CuMg2(130) surface in Fddd by DFT (r2SCAN) → work function 3.8 eV
GaAl35As36 in P-3m1 by DFT (r2SCAN) → bulk modulus 93 GPa
Ta3S2 in Aem2 by DFT (r2SCAN) → formation energy -0.9 eV/atom
PtSeS in P3m1, (11-20) surface by r2SCAN+D4 → surface energy 1.3 J/m2
N2TaZr3(101) surface in Cmcm by DFT (r2SCAN) → surface energy 2.1 J/m2
AgAl3As2Te2 in P-4m2 by a learned potential, on slabs that it relaxed and DFT didn't → mean surface energy of the equilibrium shape, from slabs that a learned potential relaxed and DFT didn't 0.66 J/m², share of the equilibrium shape on its main form of face, from slabs that a learned potential relaxed and DFT didn't 38 %, flatness of the equilibrium shape, from slabs that a learned potential relaxed and DFT didn't 1.57, elongation of the equilibrium shape, from slabs that a learned potential relaxed and DFT didn't 1, sphericity of the equilibrium shape, from slabs that a learned potential relaxed and DFT didn't 0.89
Na2S2Zn in Ibam by the study of doping limits (r2SCAN+rVV10, against HSE06's band edges) → n-type doping limit below the conduction-band bottom 0.79 eV, p-type doping limit above the valence-band top 0.22 eV, higher doping limit 0.79 eV
CdGaSbTe(01-18) surface in R3m by DFT (r2SCAN) → surface energy 0.4 J/m2
CaF6Sn2 in P-1 by DD-r2SCANH with spin-orbit coupling → excess of the least direct gap over the band gap by DD-r2SCANH 0.05 eV
CoTcTi2(110) surface in Fm-3m by DFT (r2SCAN) → work function 4.5 eV
Al16Pd7Sc6 in Fm-3m by r2SCAN+rVV10 → shear modulus 70 GPa, Young's modulus 177 GPa
Hf2TiSi2 in P4/mbm by DFT (PBEsol) → net magnetic moment 0.0 μB/atom
Ba2O5Ru in I4mm by hybrid DFT (HSE06) → calculated least direct gap 2.30 eV, calculated band gap with spin-orbit coupling 1.99 eV
Al6Lu17O36Pt in P1 by DFT (r2SCAN) → shear modulus 77 GPa, Young's modulus 202 GPa
Zr3CuO in Cmcm, (130) surface by DFT (r2SCAN) → work function 3.6 eV
As7CoHg8P8 in P1 by r2SCAN+rVV10 → shear modulus 12 GPa, Young's modulus 32 GPa
NNb3(210) surface in Pnma by DFT (r2SCAN) → work function 4.1 eV
CoGa2Ni in Fm-3m, pair: Co Ni by a learned potential → cost of the cheapest exchange of two atoms by a learned potential, in cells that it relaxed and DFT didn't -0.18 eV, height of the lowest other order in the smallest cells, or in any if it lies clearly below the crystal, by a learned potential, in cells that it relaxed and DFT didn't -20 meV per atom
Sr8Ga8O19 in Cm, (130) surface by DFT (r2SCAN) (remark: may be polar) → surface energy 1.2 J/m2
Al2Fe3Si3 in P-1 by r2SCANh → calculated least direct gap 1.06 eV, density 5.39 g/cm³, energy above competing phases 16 meV/atom; vs experiment: band gap = 0.18 eV (polycrystal, Arrhenius plot of resistivity)
Cd2MgTe4Zn in I-4 by hybrid DFT (HSE06) → net magnetic moment 0.0 μB/atom
AlP15Tb16 in Im-3m by DFT (PBEsol) → bulk modulus 90 GPa
La3Sn(100) surface in Pm-3m by DFT (r2SCAN) (remark: on the LaSn side of (100), N next to La, H to Sn) → energy of NH3's fragments side by side in r2SCAN -0.52 eV
TiNb3C4 in Cmmm by DFT (r2SCAN) → volume 11 Å³/atom
Hf7N16Sr8Ti in C2/m by r2SCANh → calculated band gap 1.1 eV
HoMgNi(101) surface in Cmcm, no spin by DFT (r2SCAN) → work function 3.6 eV
CuNiSi2Y in I-4m2 by DFT (r2SCAN) → density 5.86 g/cm³, energy above competing phases 6 meV/atom, cohesive energy 5.15 eV/atom, states at Fermi level 0.36 per eV per atom
Ag2CdSSnTe3 in Cm by a search for surface states (r2SCAN+rVV10) (remark: may differ on a face or cut of like energy; a learned potential puts a cut that couldn't be used 0.09 J/m² lower; a narrow gap among heavy atoms, without spin-orbit coupling) → calculated reach of empty surface states into the gap 0.00 eV, calculated reach of filled surface states into the gap 0.00 eV, calculated part of the gap that surface states fill 0.00 eV
Cl4Li2Zn in Pnma by r2SCAN+rVV10 → shear modulus 15 GPa, Young's modulus 38 GPa
Hf3N2Sc in P-3m1 by revTPSS → formation energy -1.3 eV/atom
AgSbSe in Pnma, H_i by r2SCAN+rVV10, against HSE06's band edges → defect's deepest level, from the nearer band edge 0.29 eV, defect's donor level, below the conduction-band bottom 0.29 eV, defect's acceptor level, above the valence-band top 0.32 eV, formation energy of interstitial H⁺ at the valence-band top 1.43 eV
Mg7O12PbZn4 in P3m1 by r2SCANh → net magnetic moment 0.0 μB/atom